Computed values

With DFT-PBEsol, we obtain for a (10-10) thin film of NiTe2 (thickness ≈ 10 Å, I substituted for the outermost Te) (remark: doubtful) a dNN between a substituted site and the rest of the film of 2.563 Å. Calculations on Ge2Sc2SeTe4 [#8] with DFT-PBEsol yield a cell volume per atom of 27.0 Å3/atom. With DFT (r2SCAN), we obtain for cubic AlN [#216] a theoretical lowest direct bandgap of 4.898 eV. Measurements on AlN (F-43m) find a smallest direct gap of 5.93 eV (film, spectroscopic ellipsometry). With DFT (r2SCAN), we obtain for the (11-20) surface plane of wurtzite InP (thickness t = 4.2 Å) an ionization potential (IP) of 5.79 eV. Experimentally, InP (F-43m) has an ionisation energy of 5.85 eV. Calculations on ZrNb3 [Cmmm] with RPBE yield an electronic density of states near the Fermi level (within about 0.2 eV) of 1.584 states/eV per atom and an average Fermi velocity of 3.625 10⁵ m/s. Calculations on a V_{Ge}[0] center in CaGaGe [#194] (36 atoms/cell) with DFT-PBE yield an electronic density of states near the Fermi level (within about 0.4 eV) of 0.260 states/eV per atom. Calculations on CaInAlO4 [#160] with DFT-PBE yield a theoretical lowest direct bandgap of 2.512 eV. Calculations on the (11-20) surface plane of MgCd2Te3 [#156] (thickness t = 7.0 Å) with r²SCAN+D4 yield an ionization potential (IP) of 5.68 eV. With DFT-PBEsol, we obtain for RuCuAl4 [#166] (remark: doubtful: the average over energy may be far from the value at the Fermi level itself, and can even change the other way) an electronic density of states near the Fermi level (within about 0.4 eV) of 0.380 states/eV per atom. Calculations on the (110) surface of CdO [Fm-3m] (9.9 Å film) with r²SCAN+rVV10 (remark: doubtful: it includes the strain energy of another functional's geometry) yield a surface energy σ of 1.70 J m-2. When CdO (Fm-3m) is measured, the mean surface energy is 0.5 J/m² (rough surface enthalpy from heat of dissolution of powder, heat of solution calorimetry). Calculations on Ag [#12] with DFT (LDA) yield an electronic density of states near the Fermi level (within about 0.4 eV) of 0.271 states/eV per atom. With SevenNet-l3i5 (machine-learned potential), we obtain for the (11-20) surface plane of SrZnAlSi2 [#156] (thickness t = 6.2 Å) a surface energy σ of 0.80 J m-2. Calculations on the (100) surface plane of Li2GeO3 [#36] (thickness t = 9.6 Å) with HSE06@PBE yield an ionization potential (IP) of 7.53 eV. Calculations on the (11-20) surface plane of CdAl2HfO6 [#164] (thickness t = 6.8 Å) with DFT-PBE yield an ionization potential (IP) of 5.49 eV. With DFT-PBE, we obtain for a Ga_{Sn} center in NbSnS2 [#194] (1 of 8 replaced) an energy of substitution of 0.13 eV. With DFT (r2SCAN), we obtain for a neutral N vacancy (site 3 of 8) in GeSi5N8 [Pm] (28-atom cell) (remark: doubtful) a total magnetization of the cell of 0.500 μ_B and a largest local magnetic moment (spin contribution) of 0.051 μ_B.